First-principles data

| Formula | Symmetry | expt. | Functional | Volume [Å³ per atom] |
|---|---|---|---|---|
| Li2Co3O6 | Cc | - | r2SCAN+U | 9 |
| ZrCu2Al2 | I4/mmm, No. 139 | - | DFT-r2SCAN | 16 |
| CuGeO3 | Pbam, No. 55 | CuGeO3 (Pmma): volume 11.95 Å³/atom (diffraction) | r2SCAN+U | 12 |
| LiCaAcSe3 | P2_1/m, No. 11 | - | r2SCAN+rVV10 | 27 |